ZrTaAlC (space group P-3m1), neutral Al vacancy, 32-atom cell by PBE -> density of electronic states g(E) within roughly 0.4 eV on either side of the Fermi level 0.446 states/eV per atom
Ga3AsSb2 (space group P3m1), neutral Ga self-interstitial (Ga(i)), 24-atom cell by RPBE -> density of electronic states g(E) within roughly 0.4 eV on either side of the Fermi level 0.128 states/eV per atom
Au2ZnSiO4 (space group P-3m1), P incorporated on the O sublattice (P(O)) (3-fold site), 1 in 16 by PBE (remark: doubtful) -> density of electronic states g(E) within roughly 0.4 eV on either side of the Fermi level 0.405 states/eV per atom
O'3-NaNiO2 by PBE -> density of electronic states g(E) within roughly 0.4 eV on either side of the Fermi level 0.260 states/eV per atom, DOS spin polarization near E_F 66.08 %, largest atomic spin magnetic moment 0.724 μ_B; vs observed: ordered moment = 1 μB (monoclinic Jahn-Teller distorted layered structure, powder, for Ni, neutron diffraction)